First-principles data

Crystal; Symmetry; Case; Method; Remark; Result; measured
BaPd2Se4; No. 11; -; r²SCAN+rVV10; -; "elastic constant (C44) 19.4 GPa; elastic constant (C55) 23.7 GPa; elastic constant (C66) 19.1 GPa; elastic constant (C15) -8.7 GPa; elastic constant (C25) -13.2 GPa; elastic constant (C35) 0.1 GPa"; -
La3Ru2Zn; No. 123; -; DFT (r2SCAN); -; "electrons per atom (filled shells, Zn 3d) 10; band centre from the Fermi level (filled shells, Zn 3d) -7.48 eV"; -
Al2SnO4; No. 40; -; DFT (r2SCAN); -; mean electron mass 0.91 electron masses; -
Zr2TiPd4As4; No. 6; -; DFT (r2SCAN); -; volume 18 Å³ per atom; -
NaLiTl2F8; P2/m; -; DFT (r2SCAN); -; "quadrupole coupling size (Li) 0.194 MHz; highest NQR line (Li) 0.098 MHz; field gradient Vzz (Tl) 4.95 ×10²¹ V/m²; field gradient's asymmetry (Tl) 0.29"; -
LaMgSb3; No. 57; -; r²SCAN+rVV10; -; band centre from the Fermi level (filled shells, Sb 5p) -2.74 eV; -
La8RhCu2; No. 12; -; DFT (r2SCAN); -; volume 30 Å³ per atom; -
La3Pd7P4; No. 12; -; DFT (r2SCAN); -; "reflectance (450 nm) 45 %; reflectance (550 nm) 46 %; reflectance (633 nm) 47 %; reflectance (650 nm) 47 %"; -
CsK2(O2)3; No. 191; -; DFT (r2SCAN); -; "quadrupole coupling size (K) 0.283 MHz; highest NQR line (K) 0.143 MHz; field gradient Vzz (O) -24.9 ×10²¹ V/m²; field gradient's asymmetry (O) 0.82; quadrupole coupling size (O) 15.4 MHz; highest NQR line (O) 4.20 MHz"; -
AgNiF5; C2/c; -; r²SCAN+U shifted to the HSE06 gap; -; "calculated onset above band gap 0.01 eV; onset of direct absorption at 10 per μm 1.55 eV; direct absorption at 589 nm 19 per μm; efficiency of an ideal solar cell 0.5 μm thick by direct absorption 31.9 %"; -
pyrochlore Ca2Sb2O7; -; -; DFT (r2SCAN); -; "shear modulus 105 GPa; Young's modulus 259 GPa; Poisson ratio 0.24; density 5.23 g/cm³; hydrostatic bulk modulus 164 GPa; universal anisotropy index 0.04"; Ca2Sb2O7 (Imma): bulk modulus = 154.6 GPa (295 K, high-pressure X-ray diffraction to 9.23 GPa)
TiAgSn; No. 194; 119Sn Mössbauer spectrum; DFT (r2SCAN); -; "isomer shift against CaSnO3 or SnO2 (Sn) 1.65 mm/s; quadrupole splitting (Sn) -0.82 mm/s; field gradient Vzz (Sn) 9.83 ×10²¹ V/m²; field gradient's asymmetry (Sn) 0.14"; -
AgAuI2Cl2; C2/c; -; r²SCAN+rVV10; -; "mean Bader basin volume (Ag) 21.5 Å³; mean Bader basin volume (Au) 21.0 Å³; mean Bader basin volume (I) 38.2 Å³; mean Bader basin volume (Cl) 28.9 Å³"; -
La3InSn4; No. 42; -; DFT (r2SCAN); -; "states at the Fermi level per eV per atom of its element (La 5d) 0.17; states at the Fermi level per eV per atom of its element (La 4f) 0.048; states at the Fermi level per eV per atom of its element (In 5s) 0.018; states at the Fermi level per eV per atom of its element (In 5p) 0.073; states at the Fermi level per eV per atom of its element (Sn 5s) 0.013; states at the Fermi level per eV per atom of its element (Sn 5p) 0.13"; -
Cs2Tl2TeSe2; C2/m; -; r²SCAN+rVV10 shifted to the HSE06 gap; -; "refractive index at long wavelengths 3.04; electronic permittivity 9.26; refractive index at 589 nm 3.21; birefringence at long wavelengths 1.788; birefringence at 589 nm 1.685; onset of direct absorption at 1 per μm 1.17 eV"; -
Ca2Ni3RuP4; No. 115; -; DFT (r2SCAN); -; bulk modulus 129 GPa; -
Ni4Co2PdSe12; No. 12; -; hybrid DFT (HSE06); -; calculated band gap 0.0 eV; -
DyTaO4; No. 15; -; DFT (r2SCAN); -; mean electron mass 1.50 electron masses; -
CuScSnTeSe2; No. 63; -; r²SCAN shifted to the HSE06 gap; -; "refractive index at long wavelengths 3.61; electronic permittivity 13.0; refractive index at 589 nm 4.78; birefringence at long wavelengths 0.211; birefringence at 589 nm 0.443; onset of direct absorption at 1 per μm 1.57 eV"; -
Y2MgIr3Si4; No. 115; -; DFT (r2SCAN); -; "field gradient Vzz (Y) 3.92 ×10²¹ V/m²; field gradient's asymmetry (Y) 0.31; field gradient Vzz (Mg) 0.79 ×10²¹ V/m²; field gradient's asymmetry (Mg) 0.00; quadrupole coupling size (Mg) 3.79 MHz; highest NQR line (Mg) 1.14 MHz"; -
Y2FeAl3; No. 194; -; DFT (r2SCAN); -; "nearest neighbours (Fe–Al) 2.69 Å; nearest neighbours (Y–Al) 3.16 Å"; -
MoN; No. 221; -; DFT (r2SCAN); -; "interband ε2 (3 eV) 18; interband ε2 (5 eV) 12"; -
Ni2Cu7Zn3; No. 139; -; DFT (r2SCAN); -; "electrons per atom (filled shells, Ni 3d) 9.0; band centre from the Fermi level (filled shells, Ni 3d) -1.48 eV; electrons per atom (filled shells, Cu 3d) 9.8; band centre from the Fermi level (filled shells, Cu 3d) -3.20 eV; electrons per atom (filled shells, Zn 3d) 10; band centre from the Fermi level (filled shells, Zn 3d) -7.62 eV"; -
Ba3Mg2Bi2Sb2; No. 12; -; r²SCAN+rVV10; -; "nearest neighbours (Sb–Sb) 2.85 Å; nearest neighbours (Mg–Bi) 2.93 Å; nearest neighbours (Ba–Bi) 3.51 Å"; -
Sr3Pd2Bi4; No. 12; -; r²SCAN+rVV10; -; "interband ε2 (0.5 eV) 18; interband ε2 (0.75 eV) 13; interband ε2 (1 eV) 15; interband ε2 (1.25 eV) 15; interband ε2 (1.5 eV) 16; interband ε2 (2 eV) 20"; -
Tm6Ni2Sn; No. 71; -; DFT (r2SCAN); -; bulk modulus 66 GPa; -
MgPtAl3; No. 11; -; DFT (r2SCAN); -; "shear modulus 23.3 GPa; Young's modulus 63.3 GPa; Poisson ratio 0.36; density 5.64 g/cm³; hydrostatic bulk modulus 57.3 GPa; universal anisotropy index 17"; -
Fe2IrPt6; No. 69; -; DFT (r2SCAN); -; "nearest neighbours (Fe–Pt) 2.65 Å; nearest neighbours (Fe–Ir) 2.67 Å"; -
ordered Ba0.25Sr0.75Zn; No. 123; -; DFT (r2SCAN); -; "interband ε2 (0.5 eV) 68; interband ε2 (0.75 eV) 45; interband ε2 (1 eV) 23; interband ε2 (1.25 eV) 13; interband ε2 (1.5 eV) 11; interband ε2 (2 eV) 11"; -
W2MoSe6; No. 187; -; r²SCAN+rVV10; -; "electron density of states mass 2.5 m_e; effective density of conduction states at 300 K 9.8e+19 per cm³; distance to the next conduction band 0.22 eV; hole mass 0.98 m_e; hole density of states mass 0.94 m_e; effective density of valence states at 300 K 2.3e+19 per cm³"; -
ScMgZr6; No. 38; -; DFT (r2SCAN); -; resistivity times mean free path along worst axis 30.4 ×10⁻¹⁶ Ω m²; -
K3Ho2ErSe6; No. 12; -; r²SCAN+rVV10 shifted to the HSE06 gap; 4f levels left out; "onset of direct absorption at 1 per μm 3.60 eV; calculated onset above band gap 0.87 eV; onset of direct absorption at 10 per μm 3.69 eV; direct absorption at 589 nm 0.00 per μm; efficiency of an ideal solar cell 0.5 μm thick by direct absorption 0.7 %"; -